Simulation summary

B8 Co1 Fe5 Ni2 (Pm), uniaxially strained by +1% along [100]
functional: PBEsol
magnetic moment: 0.2 Bohr magnetons per atom

In2Ga2P3Sb (Amm2), Pm order
functional: PBE
remark: doubtful: it includes the strain energy of another functional's geometry
energy difference ΔE with respect to the Amm2 ordered configuration: 3.726 meV atom⁻¹

Au1 O6 Sc1 Ti2 (Pmm2)
functional: PBEsol
volume per atom: 12 Å³/atom

copper indium oxide (CuInO₂) (P6̄m2)
functional: MACE-MPA-0 (machine-learned potential)
volume per atom: 14 Å³/atom
measured: CuInO2 (R-3m): volume 13.60 Å³/atom (diffraction)

spinel zinc manganite, uniaxially strained by -1.2% along [001]
functional: PBEsol
remark: not the ground state
magnetic moment: 1.1 Bohr magnetons per atom

P1 Ru1 Sc1 (P6̄2m)
functional: PET-OMAD-S (machine-learned potential)
volume per atom: 15 Å³/atom

K1 Lu1 Te2 (I4/mcm)
functional: PBEsol
electron effective mass m*: 0.98 m_e

Hg2 Se2 Sn1 Te1 (P3m1), P = 1.5 GPa
functional: PBE
remark: doubtful
DOS within ~0.2 eV of E_F: 0.233 states/eV per atom